Q: What does Boltzmann equation in r2SCAN give for Zn7BaS8 in No. 115 (temperature: 300)?
A: The mean lattice thermal conductivity at 300 K by the Boltzmann equation in r2SCAN is 5.16 W/(m K), the mean width of the phonons, as a share of their frequency, in r2SCAN at 300 K is 2.2 % and the share of the lattice thermal conductivity that is tunnelling between modes at 300 K by the Boltzmann equation in r2SCAN is 6 %.

Task: estimate the DFT-HSE06 result for hexagonal GST225.
Answer: calculated band gap 0.47 eV
Measurements on Ge2Sb2Te5 (P-3m1) find an optical gap of 0.5 eV (hexagonal).

Q: What does DFT-PBEsol give for CdAu3 in No. 194 (wavelength: 633, thickness: 10)?
A: The yellowness b* is 16, the chroma C* is 17, the share of sunlight that a flat surface absorbs is 21 %, the transmittance of daylight through a film 10 nm thick is 46 %, the width of the hyperbolic range of photon energy is 0.00 eV and the contrast of the reflectance between polarisations at 633 nm is 1 points.

Q: What does a Pourbaix diagram (r2SCAN, with tabulated energies of ions and oxides) give for NbPbS2 in No. 194 (pH: 7)?
A: The driving force to decompose in water at pH 7 and 1.23 V is 5.25 eV per atom, the share of its atoms other than O and H that dissolve or leave as gas at pH 7 and 1.23 V is 50 % and the volume of the solids with oxygen that it turns into at pH 7 and 1.23 V, over its own is 1.0.

Q: What does DFT-PBEsol give for Ir2Rh3Sr2B4 in No. 69?
A: The volume is 14.1 Å³ per atom.

Task: estimate the r2SCAN+rVV10 result for NaPbBi in Cmmm.
Answer: volume 28.8 Å³ per atom

Q: What does DFT-HSE06 give for HgAsO3 in No. 162?
A: The calculated band gap is 2.53 eV.

Task: estimate the r2SCAN+rVV10 result for TlCsCl4 in No. 88.
Answer: energy of formation -1.44 eV per atom